Compound & Space group & Case & experiment & Theory & Remark & Highest zone-center phonon frequency [cm⁻¹] \\
\hline
GeSSe & P3m1 & - & - & MACE-MPA-0+D3(BJ) (machine-learned potential) & without LO-TO splitting & 323 \\
ZrTa2 & I4/mmm & +3% uniaxial strain along [001] & - & PET-MAD-S 1.6 (machine-learned potential) & without LO-TO splitting & 144 \\
Al2SeS & - & 2D form & - & optB88-vdW & without LO-TO splitting & 472 \\
InGaP2 & P3m1 & -1.6% biaxial strain in the (0001) plane & unstrained InGaP2 (alloy, F-43m): highest zone-centre phonon 372 cm⁻¹ (infrared transmission) & PET-OMat-S (machine-learned potential) & without LO-TO splitting & 345 \\
Au2AlSn & P-6m2 & -0.75% uniaxial strain along [0001] & - & revPBE & without LO-TO splitting & 186 \\
MoSi2-type Au2Al & I4/mmm & - & - & SevenNet-0 (machine-learned potential) & without LO-TO splitting & 168 \\
B2 CoAl & - & at p = 10 GPa & - & LDA & without LO-TO splitting & 374 \\
GeAs2S2Te2 & Imm2 & - & - & PET-OMat-S (machine-learned potential) & without LO-TO splitting & 332 \\
BaSrO2 & R-3m & -4.5% (0001) biaxial strain & - & PBE & without LO-TO splitting & 428 \\
galena (PbS) & Fm-3m & -1.5% uniaxial strain along [001] & unstrained PbS (Fm-3m): highest zone-centre phonon 65.04 cm⁻¹ (300 K, zone-centre TO phonon) & PET-OMat-S (machine-learned potential) & without LO-TO splitting & 74 \\
B2NP & P-6m2 & - & - & PET-MAD-S 1.6+D3(BJ) (machine-learned potential) & without LO-TO splitting & 1391 \\
AlBN2 & R3m & +2% biaxial strain in (0001), no Poisson relaxation & - & PBEsol & without LO-TO splitting & 1007 \\